Within PBE, Ge substituting for As (site 1 of 4) in Ga3As2Bi in Cm, #8 (25% Ge-doped) is found to have a lattice constant a of 22.23 Å, a lattice constant b of 4.129 Å, a lattice constant c of 7.404 Å, a mean distance from the doped site to its 4 nearest neighbours of 2.478 Å and a change in volume per atom of -0.058 %. Within PBEsol, a neutral C-site vacancy (site 2 of 2) in Ti2CN in P-3m1, #164 (simulation box of 48 atoms) is found to have a density of states within about 0.4 eV of the Fermi level of 0.327 states/eV per atom. F substituting for O (next to 2 Mn) in barium manganese iron oxide (Ba2MnFeO6) in P4/mmm, #123 (4.17% F-doped) was studied in r2SCAN, where its density of states within about 0.4 eV of the Fermi level equals 0.133 states/eV per atom, its spin polarisation near the Fermi level equals 70.51 %, its net spin moment of the cell equals 28.99 μB and its largest spin moment on one atom equals 3.254 μB. Within r2SCAN, the (010) surface of B33 ZrNi in Cmcm (19.7 Å film) is found to have a density of states within about 0.2 eV of the Fermi level of 0.704 states/eV per atom. In2TeSe in R3m was studied in PBE+D3 (remark: doubtful: it includes the strain energy of another functional's geometry), where its formation energy equals -0.49 eV per atom. a (010)-oriented B4N3P surface in Cm, #8 (6.8-Å-thick slab) was studied in HSE06@PBE, where its calculated smallest direct gap equals 3.705 eV. Within PET-MAD-S 1.6 (machine-learned potential), In5NAs4 in R3m, #160 (remark: without LO-TO splitting) is found to have a highest zone-center phonon of 518 cm⁻¹. Pb substituting for Al (site 3 of 3) in GaAl3B2N6 in Cm, #8 (sublattice concentration 1/9) was studied in PBEsol, where its calculated widest gap near the Fermi level equals 1.833 eV and its calculated gap between filled and empty levels equals 0.127 eV. Within HSE03, defect chalcopyrite CdGa2Se4 in I-4, #82 is found to have a calculated band gap of 2.07 eV. In the lab, CdGa2Se4 (I-4) shows a band gap of 2.43 eV. Within PBEsol, Ta substituting for Nb in delta′-NbN in P63/mmc (25% Ta) is found to have a density of states within about 0.4 eV of the Fermi level of 0.200 states/eV per atom. Within HSE06, a neutral Cr-site vacancy (6-fold site) in a sheet of Cr3AlO4Cl4 (simulation box of 24 atoms) (remark: doubtful) is found to have a calculated widest gap near the Fermi level of 0.896 eV. Within HSE06+D3(BJ), chalcopyrite CuGaSe2 is found to have a calculated band gap of 1.11 eV. As measured, CuGaSe2 (I-42d) has a band gap of 1.67 eV (chalcopyrite). SnSi2N4 in Pm, #6 was studied in PBEsol, where its static dielectric constant equals 11.1. The (11-20) surface of CoPt2NiSi2 in R3m (7.7 Å film) was studied in PBE, where its mean distance to the nearest neighbour equals 2.295 Å, its distance between the film's outermost nuclei equals 5.773 Å and its shortest distance between two atoms equals 2.250 Å. A sheet of 2H-CdI2 in P-3m1 (3 layers) was studied in PBE+D3(BJ), where its ionization energy equals 6.24 eV. Within revPBE, a (010)-oriented GeSi2N4 surface in P21/m, #11 (5.9-Å-thick slab) is found to have an electron affinity of 4.32 eV.